At the r2SCAN+rVV10 level, As2 Ge1 Se5 in P-421m (spin-unpolarized) shows a volume of 28.6 Å³/atom.
At the r2SCAN+rVV10 level, PtSi2P4 in P-3m1 shows a volume of 20.5 Å³/atom.
At the r2SCAN+rVV10 level, F5 Sb2 in C2 shows a volume of 16.2 Å³/atom.
According to r2SCAN+rVV10, Mg2 O6 Se1 Ti1 in R-3 (spin-unpolarized) has a volume of 11.6 Å³/atom.
At the DFT (r2SCAN) level, Cu1 O15 V6 in Fmm2 shows a volume of 13.0 Å³/atom.
At the r2SCAN+rVV10 level, Ni1 P2 Se7 in P-1 shows a volume of 25.6 Å³/atom.
At the r2SCAN+rVV10 level, LiInSe2 in Pmc21 shows a volume of 25.8 Å³/atom.
At the DFT (r2SCAN) level, Ga1 Ge1 N5 Si2 in Cm shows a volume of 10.1 Å³/atom.
According to DFT (r2SCAN), AgNbO3 (silver niobate) in I41 has a volume of 15.6 Å³/atom. In experiments on AgNbO3 (Pbcm), the volume is 12.15 Å³/atom (292 K, diffraction).
According to hybrid DFT (HSE06), Ag4 Cu4 F32 K5 Tb1 in P4 has a volume of 16.3 Å³/atom.
According to DFT (r2SCAN), Ga2 Mo4 Ti1 in P2/c has a volume of 15.4 Å³/atom.
At the r2SCAN+rVV10 level, Ga3 P4 in P63/mmc shows a volume of 19.7 Å³/atom.